formula, space group, case, method, incompressibility [GPa], measured
GaAl4As5 (gallium aluminum arsenide), "I-4m2, #119", -, GFN1-xTB (tight binding), 65, -
Ba2LiO2F, "R-3m, #166", -, SevenNet-0 (machine-learned potential), 46, -
Ba2Au6MgTl5, Pm, -, PET-MAD-S 1.6 (machine-learned potential), 45, -
Pd-Ni-Sn compound PdNi2Sn, "P4/mmm, #123", -, PET-OMat-S (machine-learned potential), 158, -
CO2-III, "Cmce, #64", -, MACE-MPA-0+D3(BJ) (machine-learned potential), 10, "CO2 (I, Pa-3): bulk modulus = 6.1 GPa"
K2Li2HfS4 (potassium lithium hafnium sulfide), "C2/m, #12", on the lattice of K2Li2HfSe4, DFT-PBEsol, 20, -
V-W-Mn compound V2WMn2, "R-3m, #166", -, hybrid DFT (HSE06), 262, -
KInBr3 (potassium indium bromide), "R-3, #148", -, DFT (r2SCAN), 16, -
PbCoC2O6, "R-3m, #166", -, SevenNet-l3i5 (machine-learned potential), 83, -
rock-salt YN, -, -, WC, 171, -
WMn2Ge (tungsten manganese germanide), "P4/mmm, #123", -, MACE-MPA-0 (machine-learned potential), 152, -
BaCdBiH (barium cadmium bismuth hydride), "P4/nmm, #129", -, SevenNet-l3i5 (machine-learned potential), 33, -
LiIn2AsS2, "I-4m2, #119", -, PET-MAD-S 1.6+D3(BJ) (machine-learned potential), 47, -
KV2S2O, P4/mmm, -, MACE-MPA-0 (machine-learned potential), 47, -
Ti-Mo-Al compound Ti3MoAl2, "P-3m1, #164", -, EAM (force field), 104, -
Ni-W compound NiW3, "Fm-3m, #225", -, EAM (force field), 237, -
Al-W compound Al2W5, "R-3m, #166", -, DFT-PBEsol, 226, -
ZrPt4Se8Te2, "P3m1, #156", -, rVV10, 47, -
Na5AuCl4 (sodium gold chloride), "C2/m, #12", -, PET-OMAD-S+D3(BJ) (machine-learned potential), 27, -
Ga4PAs3, "Amm2, #38", -, DFT-PBEsol, 73, -
Hf2Si (hafnium silicide), "I4/mcm, #140", -, hybrid DFT (HSE06), 148, -
rutile NbO2, -, -, HISS, 284, "NbO2 (distorted rutile (alpha), I41/a): bulk modulus = 230 GPa (powder, equation of state from x-ray diffraction)"
Hg3SnS4 (mercury tin sulfide), "Pm-3m, #221", on the lattice of Pb3SnS4, DFT-PBEsol, 26, -
LuNiC2 (lutetium nickel carbide), "P4/nmm, #129", -, PET-OMat-S (machine-learned potential), 174, -
MgLa2CoC, P4/mmm, -, DFT-PBEsol, 81, -
PbO (lead oxide), "Fm-3m, #225", -, DFT (LDA), 108, "PbO (massicot, Pbcm): bulk modulus = 23 GPa (compression)"
CaPdSnGe (calcium palladium tin germanide), "R3m, #160", -, PET-MAD-S 1.6 (machine-learned potential), 61, -
Co-Ir-Ni compound Co2IrNi, "P4/mmm, #123", -, DFT-PBEsol, 243, -
In3Al2N2Sb3, "R3m, #160", -, MACE-MPA-0 (machine-learned potential), 56, -
SrRuCuZn, R3m, -, DFT-PBEsol, 69, -
ScInAl2O6 (scandium indium aluminum oxide), "P-3m1, #164", -, MACE-MPA-0 (machine-learned potential), 187, -
Pt-Pd-Co compound Pt3PdCo4, "P4mm, #99", -, DFT-PBEsol, 245, -